Simulation summary

orthorhombic Y3C (space group Immm, no. 71) by rev-vdW-DF2 → atomic volume 25.0 Å3/atom
monoclinic Cu2Nb2O7 (space group C2/c, no. 15) by r²SCAN+U → atomic volume 13.7 Å3/atom
triclinic TiICl2 (space group P-1, no. 2) by r²SCAN+U+rVV10 → atomic volume 29.4 Å3/atom
orthorhombic RbAgZrS3 (space group Cmcm, no. 63) by r²SCAN+rVV10 → atomic volume 23.6 Å3/atom
In5As3Se3 (space group Cm) by r²SCAN+rVV10 → atomic volume 28.6 Å3/atom
hexagonal LiSrCd4 (space group P6/mmm, no. 191) by DFT-r2SCAN → atomic volume 25.6 Å3/atom
tetragonal CaCo2Ge2 (space group I4/mmm, no. 139) by DFT-r2SCAN → atomic volume 16.4 Å3/atom
orthorhombic CrSCl (space group Pmmn, no. 59) by r²SCAN+rVV10 → atomic volume 19.9 Å3/atom
Ba7Al13 (space group P-3m1) by DFT-r2SCAN → atomic volume 27.3 Å3/atom [expt.: volume 27.82 Å³/atom (293 K, diffraction)]
CuInTe2 (space group I-42d) by DFT-r2SCAN → atomic volume 30.4 Å3/atom [expt.: volume 29.33 Å³/atom (diffraction)]
InGa3N4 (space group Pmn21) by DFT-HSE06 → atomic volume 12.3 Å3/atom
monoclinic SrFeP2O7 (space group P21/c, no. 14) by r²SCAN+U → atomic volume 12.9 Å3/atom
cubic LiIn5S8 (space group F-43m, no. 216) by DFT-HSE06 → atomic volume 22.5 Å3/atom
CsPtHg3 (space group Pm-3m) by DFT-r2SCAN → atomic volume 30.9 Å3/atom
tetragonal NaAlTe2 (space group I4/mcm, no. 140) by B3LYP → atomic volume 31.5 Å3/atom
AgMoO2(AsO4) (space group P212121) by DFT-r2SCAN → atomic volume 13.7 Å3/atom
monoclinic ordered CuTe0.5Se1.5 (space group Cc, no. 9) by r²SCAN+rVV10 → atomic volume 22.7 Å3/atom
cubic NaSn4S8 (space group F-43m, no. 216) by r²SCAN+rVV10 → atomic volume 23.7 Å3/atom
tetragonal CsHg2Tl9 (space group I41/amd, no. 141) by DFT-r2SCAN → atomic volume 32.1 Å3/atom
orthorhombic Ho4PtSi3 (space group Pmm2, no. 25) by DFT-r2SCAN → atomic volume 21.5 Å3/atom
tetragonal Sc3TaRu4 (space group I4/mmm, no. 139) by DFT-r2SCAN → atomic volume 16.1 Å3/atom
orthorhombic Ca3Bi2O7 (space group Cmc21, no. 36) by DFT-r2SCAN → atomic volume 14.8 Å3/atom
monoclinic HfNF (space group P21/c, no. 14) by DFT-r2SCAN → atomic volume 12.4 Å3/atom
rhombohedral CuInP2Se6 (space group R-3, no. 148) by r²SCAN+rVV10 → atomic volume 24.1 Å3/atom
BZT (Ba3ZnTa2O9) by r²SCANh → atomic volume 13.7 Å3/atom
tetragonal perovskite SrSnO3 by DFT-HSE06 → atomic volume 13.2 Å3/atom [expt.: SrSnO3 (Pnma): volume 13.13 Å³/atom (diffraction)]
monoclinic LiLa3MnO7 (space group P21/m, no. 11) by DFT-r2SCAN → atomic volume 12.4 Å3/atom
tetragonal CuIn2AsS2 (space group I-4m2, no. 119) by DFT-r2SCAN → atomic volume 23.5 Å3/atom
tetragonal PrThPd6 (space group P4/mmm, no. 123) by DFT-r2SCAN → atomic volume 18.4 Å3/atom
LiMgPtGe (space group F-43m) by DFT-r2SCAN → atomic volume 14.8 Å3/atom
ZrTa2C2 (space group Immm) by DFT-r2SCAN → atomic volume 13.9 Å3/atom
monoclinic ordered Hf1.5Ti0.5N (space group C2/m, no. 12) by DFT-r2SCAN → atomic volume 14.8 Å3/atom